{"formula": "B1 MgO", "case": "pressure: 3 GPa", "xc": "DFT-PBEsol", "orientationally averaged effective hole mass (harmonic average) [m₀]": 0.847, "arithmetic mean of the Voigt and Reuss shear moduli [GPa]": 131.9, "Hill-averaged Young's modulus [GPa]": 314.2, "stiffness matrix element C11 [GPa]": 318.9, "stiffness matrix element C12 [GPa]": 95.17, "experiment": "MgO (Fm-3m) at ambient pressure: shear modulus = 130.2 GPa (experimental value quoted from Sinogeikin and Bass), Young's modulus = 303.4 GPa (ceramic), C12 = 95.36 GPa; MgO (periclase, Fm-3m) at ambient pressure: C11 = 286 GPa (single crystal, 298 K)"}
{"formula": "CsCl-type MgAu", "case": "uniaxial strain ∥ [001]: -2.4%", "xc": "DFT-r2SCAN", "remark": "without LO-TO splitting", "highest optical phonon frequency at Γ [1/cm]": 201}